compound; space group; system; method; remark; highest phonon wavenumber at q = 0 (without LO–TO splitting) [1/cm]; experiment
ZnBiAsSe; R3m; on the lattice of ZnInAsSe; HSE; without LO-TO splitting; 251; -
CdPb2S6Sn3; C2/m; -; GGA-PBEsol; without LO-TO splitting; 245; -
rhombohedral elemental bismuth; -; -; HSE12; without LO-TO splitting; 121; highest zone-centre phonon = 98 cm⁻¹ (rhombohedral (A7), Raman)
LaNi2OP; Cmcm; -; PET-MAD-S 1.6 (machine-learned potential); without LO-TO splitting; 369; -
MoSi4Ti3; Pmm2; -; PET-OMat-S (machine-learned potential); without LO-TO splitting; 424; -
Ca2Ni; I4/mcm; -; PET-OMat-S (machine-learned potential); without LO-TO splitting; 206; -
AgBiSr; I41md; -; r²SCAN; without LO-TO splitting; 146; -
I2SSr2; R-3m; -; vdW-DF3-opt2; without LO-TO splitting; 217; -
CoMnP4; P2/m; on the lattice of MnRuP4; r²SCAN; without LO-TO splitting; 423; -
InSnP; F-43m; -; GGA-PBEsol; "doubtful; without LO-TO splitting"; 101; -
Al2As3Ga; I-4m2; at 1 GPa; GGA-PBEsol; without LO-TO splitting; 388; -
LaNiCuGa; R3m; +1.5% uniaxial strain along [1-100]; GGA-PBEsol; without LO-TO splitting; 236; -